r2SCAN run on YbCuPbSe3 [#63], neutral H interstitial defect, 36-atom cell (remark: doubtful) finished: N(E) within ~0.4 eV of E_F = 2.150 states/eV per atom
r2SCAN run on Sc4SbTe3 [#65], Bi on the Sb site, 1 in 4 finished: substitutional energy = 0.7 eV
HSE06 run on Ti3VSi2Ge2 [#47], neutral missing Si atom, 32-atom cell, from the pure elements (remark: doubtful: it includes the strain energy of another functional's geometry) finished: E_f = 2.1 eV
r2SCAN run on AlB2-type yttrium diboride, W on the Y site, 1 in 18 (remark: doubtful) finished: substitutional energy = 0.7 eV
LDA run on HfCo3Al2 [P-3m1], Ir substituting for Co (next to 4 Al and 4 Hf), 1 in 18 (remark: doubtful: it includes the strain energy of another functional's geometry) finished: substitutional energy = -0.5 eV
r2SCAN+rVV10 run on RuSn2 [#140] finished: average volume per atom = 19 A^3/atom; vs experimental value: volume 19.37 Å³/atom (diffraction)
rev-vdW-DF2 run on AgGaP2S6 [#5] finished: average volume per atom = 21 A^3/atom
PBEsol run on Ag2SiTe3 [Cc] finished: θ_D^el = 174.0 K
HSE06 run on strontium metatantalate (SrTa2O6) [#162] finished: calculated E_g = 6.0 eV; vs experimental value: SrTa2O6 (phase not stated): band gap 4.4 eV (powder)
SCAN run on Si2GeSn [Pmm2], neutral Si vacancy (next to 2 Ge and 2 Si), under +1.5% of biaxial strain in the (001) plane ({001} on the underlying tetragonal axes), 32-atom cell, from the pure elements (remark: doubtful: it includes the strain energy of another functional's geometry) finished: E_f = 3.2 eV
vdW-DF-C09 run on (0 1 0)-oriented La2ZnIrO6 surface [#14], 8.6 Å film (remark: doubtful: it includes the strain energy of another functional's geometry) finished: surface formation energy = 1.7 J/m2
r2SCAN+D3(BJ) run on (1 0 1)-oriented ordered Ba2As0.5P0.5 surface [#123], 8.8 Å film finished: electron affinity = 1.8 eV
HSE03 run on CoNiB [#43], Ga on the Co site, 1 in 8 finished: N(E) within ~0.4 eV of E_F = 0.416 states/eV per atom
HSE06 run on Ta4Mo3Ir [#47], neutral missing Ir atom, 32-atom cell finished: N(E) within ~0.4 eV of E_F = 0.491 states/eV per atom
r2SCAN run on CaHe2ZrF6 [Fm-3m] finished: average volume per atom = 16 A^3/atom
r2SCAN run on L12 MnNi3 [Pm-3m], Mo substituting for Ni, 16.7% Mo (remark: doubtful) finished: unit cell dimension a = 3.610 Å, average bond length at the dopant site (12 nearest neighbors) = 2.553 Å, change in average atomic volume = 5.337 %
HSE06 run on TaCu2 [#191] finished: N(E) within ~0.2 eV of E_F = 0.234 states/eV per atom, Fermi velocity averaged over the Fermi surface = 6.670 10⁵ m/s
BEEF-vdW run on (0 0 1)-oriented Ag4SnSe5 surface [#87], 10.9 Å film (remark: doubtful: it includes the strain energy of another functional's geometry) finished: surface formation energy = 0.3 J/m2
LDA run on HfZrMoRh [#216], neutral Rh antisite on the Zr site, 32-atom cell finished: N(E) within ~0.4 eV of E_F = 0.768 states/eV per atom
PBEsol+D3(BJ) run on (1 1 0)-oriented NaH3ZnO3 surface [#106], 7.6 Å film finished: electron affinity = 3.0 eV
r2SCAN+SOC run on MgPd14Sb [#123], Cd on the Pd site (site 1 of 5), 1 in 28 finished: N(E) within ~0.4 eV of E_F = 0.985 states/eV per atom
SOGGA run on (0 1 0)-oriented RbSbF3Br surface [#2], 13.6 Å film (remark: doubtful: it includes the strain energy of another functional's geometry) finished: surface formation energy = 0.2 J/m2
r2SCAN run on r-TiAl2, Zr on the Ti site, 1 in 8 finished: substitutional energy = -0.1 eV
r2SCAN+rVV10 run on ordered GaTe0.125Se0.75S0.125 [#156], neutral missing Se atom (site 5 of 6), 48-atom cell, from the pure elements finished: E_f = 3.2 eV